With MACE-MPA-0 (machine-learned potential), we obtain for ordered LuTa₀.₅Nb₀.₅O₄ [P2, No. 3] (remark: without LO-TO splitting) a top optical phonon of 777 cm⁻¹.

With GGA-PBEsol, we obtain for ScInN2 [P4/mmm] (remark: doubtful: it includes the strain energy of another functional's geometry) an energy relative to the Amm2 order of 18.11 meV/atom.

Calculations on ZnSe [P4/nmm, No. 129] with revPBE+D3(BJ) yield a volume of 20.4 Å³ per atom. In the lab, ZnSe (F-43m) shows a volume of 22.55 Å³/atom (diffraction).

Calculations on AgCu₂Ni [P4/mmm, No. 123] (cell parameters taken from NiCu₂Zn) with GGA-PBE yield a resistivity times mean free path, ρλ (in the basal plane) of 8.062 10⁻¹⁶ Ω m² and a resistivity times mean free path, ρλ (along c) of 8.106 10⁻¹⁶ Ω m².

Calculations on ordered InP₀.₂As₀.₂Sb₀.₆ [R3m, No. 160] with PET-OMat-S (machine-learned potential) yield an energy of formation of -0.12 eV per atom.

With PBE+D3, we obtain for ordered In₀.₅Al₀.₂₅Ga₀.₂₅P₀.₇₅As₀.₂₅ [Pmm2, No. 25] (under 2 GPa pressure) a calculated smallest direct gap of 0.984 eV.

Calculations on a sheet of As2Se3 (-1.2% uniaxial strain in its plane, at right angles to a shortest lattice vector) with GGA-PBE yield an energy relative to the unstrained cell of 0.357 meV/atom and a uniaxial stress, positive in tension of -0.224 N/m.

With LAK, we obtain for ReMoP₂Cl₂ [P-6m2, No. 187] (remark: doubtful: it includes the strain energy of another functional's geometry) an energy of formation of 0.30 eV per atom.

With RPBE, we obtain for HfAl₂PbO₆ [P4/mmm, No. 123] a mean electron mass of 0.51 electron masses.

With GGA-PBEsol, we obtain for MnHfO₂S₂ [Cmmm, No. 65] (under 16 GPa pressure) a density of states within about 0.2 eV of the Fermi level of 0.162 states/eV per atom, a spin polarisation near the Fermi level of 26.50 % and a largest spin moment on one atom of 2.538 μB.

With r2SCAN+D3(BJ), we obtain for CuP₂SbSe₆ [C2, No. 5] a density of 4.904 g/cm³, a mean distance to the nearest neighbour of 2.287 Å, a lattice constant a of 6.468 Å, a lattice constant b of 11.26 Å, a lattice constant c of 7.014 Å and a β of the conventional cell of 107.0 °.

Calculations on GaCu₂ScO₄ [P-3m1, No. 164] (cell parameters taken from ScCu₂InO₄) with SevenNet-l3i5+D3(BJ) (machine-learned potential) (remark: without LO-TO splitting) yield a top optical phonon of 674 cm⁻¹.